Simulation summary

Ti3TaMn4 (space group Pmmm); r2SCAN+rVV10; cell volume per atom: 13.2 Å^3/atom
IrAsF6 (space group No. 148); r2SCAN meta-GGA; conduction-band effective mass: 0.92 m₀
Zr3STe5 (space group No. 156); rev-vdW-DF2; N(E) within ~0.2 eV of EF: 0.299 states/eV per atom
Pb4SSeTe2 (space group No. 47); GFN1-xTB (tight binding); cell volume per atom: 27.7 Å^3/atom
TiTa2C (space group No. 65); DFT (PBEsol); N(E) within ~0.2 eV of EF: 0.514 states/eV per atom; average vF: 3.245 10⁵ m/s
Pb2Sn6Se7S (space group No. 8), +2% isotropic strain within the (010) plane; PBEsol0; theoretical band-gap energy: 1.34 eV
pre-perovskite PbTiO3 (space group I4/m), -1.2% uniaxial strain along [001]; MACE-MPA-0 (machine-learned potential); ΔE vs. the undeformed cell: 0.857 meV atom⁻¹; uniaxial stress (+ tensile, − compressive): -1.471 GPa
ErZrCo2 (space group No. 225); DFT (PBEsol); calculated density: 9.645 g cm⁻³; mean NN distance: 2.761 angstrom; length of lattice vector a: 6.376 angstrom
YAB (YAl3B4O12) (space group No. 155); DFT-LDA; theoretical minimum vertical band gap: 5.404 eV [measured: optical gap = 7.5 eV (ultraviolet transmission cutoff)]
Sc2AlN3 (space group No. 36); DFT (PBEsol); transverse sound velocity vt of the polycrystalline aggregate: 4.425 km s⁻¹; Debye temperature from elastic wave velocities: 642.0 K
AgCuPS4 (space group No. 82), -1.5% isotropic strain within the (001) plane; DFT (PBEsol); cell volume per atom: 20.7 Å^3/atom
W2ReTe4Se2 (space group No. 156); MS-PBEl (remark: doubtful: it includes the strain energy of another functional's geometry); heat of formation: -0.04 eV per atom